DFT results

Compound & Symmetry & Case & observed & Theory & Calculated Eg (direct) [eV] \\
\hline
cubic SrZrO₃ & - & ε_biax = +3% in the (111) plane & - & PBEsol & 3.156 \\
Nowotny–Juza LiZnN & - & - & band gap 1.91 eV (at an unstated temperature) & B3PW91 & 1.841 \\
4H-SiC & P6₃mc, No. 186 & ε_biax = +1.5% in the (0001) plane & unstrained SiC (cubic, F-43m): smallest direct gap 6.0 eV (300 K) & LDA & 3.381 \\
3R-MoS₂ & - & ε_biax = -0.5% in the (0001) plane & - & GW (G0W0 from PBEsol) & 2.365 \\